Computed values

| Crystal | Symmetry | Case | experiment | Functional | Remark | V/N [Å³ per atom] |
|---|---|---|---|---|---|---|
| CoCuAl | Imma | - | - | MACE-MPA-0 (machine-learned potential) | - | 13 |
| Ni2CrAl3O8 | R-3m | - | - | GGA-PBEsol | - | 10 |
| Hg2Zn5S5Se2 | R3m | -0.8% biaxial strain in the (0001) plane | - | MACE-MPA-0 (machine-learned potential) | - | 23 |
| HfZr2S5Te | P1 | - | - | rev-vdW-DF2 | - | 24 |
| UReB3 | P63/mmc | +1.6% uniaxial strain along [11-20] | unstrained UReB3 (P63/mmc): volume 11.40 Å³/atom (diffraction) | GGA-PBEsol | - | 11 |
| MgB6 | Pm-3m | - | - | PET-OMat-S (machine-learned potential) | - | 10 |
| SrSnSe2 | Pmc21 | - | - | r2SCAN meta-GGA | - | 30 |
| C10H7Cl2NO3S | P-1 | - | - | HSE06+D3 | - | 12 |
| CsTaN2O8 | C2/m | - | - | SevenNet-l3i5+D3(BJ) (machine-learned potential) | - | 14 |
| LiAgSr2Te2F2 | P-4m2 | - | - | r2SCAN meta-GGA | - | 22 |
| Zr6FeIn5 | Immm | - | - | PET-OMat-S (machine-learned potential) | - | 21 |
| TaNbCo3Cu | R3m | - | - | HSEsol | doubtful: a missing or small moment may come from starting with too little spin, or none | 12 |
| MgCd2HgS4 | I-42m | -0.8% uniaxial strain along [100] | - | MACE-MPA-0 (machine-learned potential) | - | 26 |
| NbMoAl6 | Cmmm | - | - | GGA-PBEsol | - | 15 |
| wolfram | Fd-3m | +1.5% biaxial strain in the (001) plane | unstrained W (Im-3m): volume 15.85 Å³/atom (diffraction) | GGA-PBEsol | - | 16 |
| Zr3NiGe2Si2 | Pmm2 | at 5 GPa | - | r2SCAN meta-GGA | - | 17 |
| Ti2InN | R-3m | - | - | r2SCAN meta-GGA | - | 14 |
| NbMoSi | Pnma | at 10 GPa | - | GGA-PBEsol | - | 15 |
| zinc dioxide | Pa-3 | +1.5% uniaxial strain along [111] | - | GGA-PBEsol | - | 10 |
| Sr4SbPBr2 | P21/m | - | - | GGA-PBEsol | - | 33 |
| MgCd5S6 | C222 | - | - | HSE06 hybrid DFT | - | 25 |
| Pd6AuCu | P4/mmm | - | - | EAM (force field) | - | 15 |
| Ga5Al3TeSe7 | P3m1 | at 3 GPa | - | rev-vdW-DF2 | - | 24 |
| Sr2Cu3O5 | Cmmm | -1.6% uniaxial strain along [100] | - | HSE06 hybrid DFT | - | 13 |
| SnTiO3 | I4/m | - | - | GGA-PBEsol | - | 14 |
| Mg6Si2NF | Fm-3m | - | - | r2SCAN meta-GGA | - | 15 |
| Cs2SCl2Br4 | I4/mmm | - | - | HSE06 hybrid DFT | - | 35 |
| C12H16CdN2O8 | C2/m | at 1.5 GPa | C12H16CdN2O8 (C2/m) at ambient pressure: volume 9.86 Å³/atom (293 K, diffraction) | HSE06+D3(BJ) | - | 9 |
| titania(B) | - | -0.5% uniaxial strain along [100] | unstrained TiO2 (P42/mnm): volume 10.39 Å³/atom (diffraction) | GFN1-xTB (tight binding) | - | 11 |
| MgTiAg4 | Cmmm | - | - | EAM (force field) | - | 18 |
| lead(II) molybdate | I41/a | at 16 GPa | PbMoO4 (I41/a) at ambient pressure: volume 14.88 Å³/atom (diffraction) | PET-OMat-S (machine-learned potential) | - | 13 |
| KFeO6I | P312 | at 5 GPa | - | MACE-MPA-0 (machine-learned potential) | - | 14 |